Computed values

Q: What does r2SCAN+rVV10 give for ZnIn2TeSe3 (P1)?
A: The volume is 28.5 Å^3/atom.

Q: What does DFT-r2SCAN give for O3-NaScO2?
A: The rms displacement of Na along c at 298 K is 0.086 Å, the root mean square atomic displacement (Na, ⊥ c, 298 K) is 0.098 Å, the rms displacement of Sc along c at 298 K is 0.072 Å, the root mean square atomic displacement (Sc, ⊥ c, 298 K) is 0.058 Å, the rms displacement of O along c at 298 K is 0.073 Å and the root mean square atomic displacement (O, ⊥ c, 298 K) is 0.069 Å.

Task: estimate the r2SCAN + SOC result for Ba4SrSn5O15 (P4/mmm, no. 123).
Answer: Seebeck coefficient S of the undoped material at 900 K -774 uV/K

Task: estimate the DFT-HSE06 result for Na3MoO3N (Pmn21).
Answer: high-frequency dielectric constant 2.65, refr. index 1.63, optical anisotropy Δn 0.112, reflectance in the transparent region below the gap 0.057 and electronic polarizability αe 10.6 Å³ per formula unit

Q: What does r2SCAN+rVV10 give for CrAsSe3 (Pnma, no. 62) (300 K)?
A: The v_median of heat carriers along the axis of largest κ is 1.6 km s⁻¹ and the κ-weighted median phonon lifetime for transport along the most conductive direction is 7.7 ps.

Q: What does DFT-HSE06 give for LaAlO3 (Cmcm, no. 63)?
A: The high-frequency dielectric constant is 3.19, the refr. index is 1.79, the optical anisotropy Δn is 0.007, the reflectance in the transparent region below the gap is 0.080 and the electronic polarizability αe is 7.47 Å³ per formula unit.
In the lab, LaAlO3 (R-3c) shows a refractive index of 2 (single crystal, at 611 nm). In the lab, LaAlO3 (perovskite, R-3c) shows an electronic permittivity of 4.51 (single crystal, FTIR reflectivity with factorized TO-LO fit).

Q: What does DFT-r2SCAN give for YbNiSi2 (Cmcm, no. 63)?
A: The one-dimensional rms displacement of Yb atoms at 298 K is 0.074 Å, the one-dimensional rms displacement of Ni atoms at 298 K is 0.074 Å and the one-dimensional rms displacement of Si atoms at 298 K is 0.078 Å.

Q: What does r2SCAN+rVV10 give for Sr4SeS3 (C2/m)?
A: The dNN(Sr–S) is 3.00 Å and the dNN(Sr–Se) is 3.07 Å.

Task: estimate the DFT-PBEsol result for Sc3In (Pm-3m).
Answer: current-weighted carrier mean free path ℓ (300 K) 6.4 nm and net majority-spin polarisation of the electric current -49 %

Q: What does r2SCAN + SOC give for holes in the valence band of ZnSnP14 (Pnma, no. 62) (remark: The undoped crystal's own electrons and holes change the coefficient by 10 μV/K or more up to 10¹⁸ per cm³ at 900 K, and the second set's often at heavier doping and lower temperature too. Those values hang on the gap, and on giving electrons and holes the same relaxation time. r2SCAN usually makes a gap too narrow. In the DFT code and without spin-orbit coupling, HSE06 gives these bands a gap of 1.88 eV)?
A: The thermoelectric power at 600 K and a carrier density of 1e+18 cm⁻³ is 696 uV/K, the thermoelectric power at 600 K and a carrier density of 1e+19 cm⁻³ is 498 uV/K, the thermoelectric power at 600 K and a carrier density of 1e+20 cm⁻³ is 302 uV/K and the thermoelectric power at 600 K and a carrier density of 1e+21 cm⁻³ is 118 uV/K.

Q: What does r2SCAN+rVV10 give for CuN4H12I4 (C2/m, no. 12) (remark: without LO-TO splitting)?
A: The highest optical phonon frequency at Γ is 3473 1/cm.

Task: estimate the DFT-r2SCAN result for KMoO2(AsO4) (Pnma, no. 62).
Answer: root-mean-square displacement of arsenic atoms along a at 298 K 0.075 Å, rms displacement of As along the b axis at 298 K 0.065 Å, rms displacement of As along c at 298 K 0.083 Å, root-mean-square displacement of oxygen atoms along a at 298 K 0.106 Å, rms displacement of O along the b axis at 298 K 0.110 Å and rms displacement of O along c at 298 K 0.105 Å

Q: What does r2SCAN+rVV10 give for Tl2Hg2PdCl8 (C2/m, no. 12)?
A: The one-dimensional rms displacement of Tl atoms at 0 K is 0.048 Å, the one-dimensional rms displacement of Hg atoms at 0 K is 0.047 Å, the one-dimensional rms displacement of Pd atoms at 0 K is 0.042 Å and the one-dimensional rms displacement of Cl atoms at 0 K is 0.066 Å.

Task: estimate the r2SCAN+rVV10 result for Sr2GaSbSe5 (Cmc21, no. 36) (600 K).
Answer: v_median of heat carriers along the axis of largest κ 1.4 km s⁻¹ and κ-weighted median phonon lifetime for transport along the most conductive direction 2.2 ps

Task: estimate the DFT-r2SCAN result for Ba3SiO5 (P-43m) (remark: signs depend on the cell's orientation).
Answer: r41 Pockels coefficient -4.42 pm/V

Q: What does DFT-r2SCAN give for Sc4Ru7Ge6 (Im-3m, no. 229)?
A: The average on-site IFC (Sc) is 86 N/m, the average on-site IFC (Ru) is 181 N/m and the average on-site IFC (Ge) is 165 N/m.

Task: estimate the DFT-r2SCAN result for β-HgB4O7 (300 K).
Answer: κ_lat 7.2 W/mK, lattice thermal conductivity κ_pure of isotopically pure material 7.4 W/mK, phonon thermal conductivity κph in grains of size 100 nm 5.9 W/mK, lattice thermal diffusivity αL 2.7 mm²/s, isochoric heat capacity per unit volume 2.61 MJ/(m³ K) and heat-capacity-weighted mean anharmonic linewidth relative to frequency (%) 1.2

Q: What does DFT-r2SCAN give for vanthoffite (Na6Mg(SO4)4) (remark: without LO-TO splitting)?
A: The highest optical phonon frequency at Γ is 1224 1/cm.

Q: What does r2SCAN+rVV10 give for GeAsTe3 (P21/m, no. 11)?
A: The frequency of the highest phonon mode is 210 1/cm, the average phonon frequency is 101 1/cm, the Debye temperature θD from the average phonon frequency is 194 K, the max. phononic bandgap width is 0 1/cm, the zero-point energy correction is 18.9 meV/atom and the specific heat at constant volume at 298 K is 0.230 J g⁻¹ K⁻¹.

Q: What does DFT-r2SCAN give for Bi2CuScS5 (Cmc21, no. 36)?
A: The highest electromechanical coupling k² in the thickness-shear mode is 21.2 %, the maximum effective transverse piezoelectric coefficient e31,f is 0.91 C m⁻² and the highest piezoelectric harvester figure of merit is 2.9 GPa.

Task: estimate the HSE06 + SOC result for conduction electrons in HgCd2S3 (Cc, no. 9).
Answer: thermoelectric power at 300 K and a carrier density of 1e+18 cm⁻³ -244 uV/K, thermoelectric power at 300 K and a carrier density of 1e+19 cm⁻³ -89 uV/K and thermoelectric power at 300 K and a carrier density of 1e+20 cm⁻³ -24 uV/K

Q: What does r2SCAN+U give for V4O7F5 (P1) (at 300 K)?
A: The median phonon mean free path for heat conduction is 6.2 nm, the median vg (heat carriers) is 3.0 km s⁻¹ and the median lifetime of the phonons responsible for heat conduction is 2.2 ps.

Task: estimate the DFT-r2SCAN result for TiSi (Cmcm, no. 63).
Answer: root-mean-square displacement of titanium atoms along a at 298 K 0.062 Å, rms displacement of Ti along the b axis at 298 K 0.060 Å, rms displacement of Ti along c at 298 K 0.063 Å, root-mean-square displacement of silicon atoms along a at 298 K 0.067 Å, rms displacement of Si along the b axis at 298 K 0.064 Å and rms displacement of Si along c at 298 K 0.060 Å

Q: What does r2SCAN+rVV10 give for C2H2N8O3Pb (C2/c, no. 15) (remark: without LO-TO splitting)?
A: The highest optical phonon frequency at Γ is 3532 1/cm.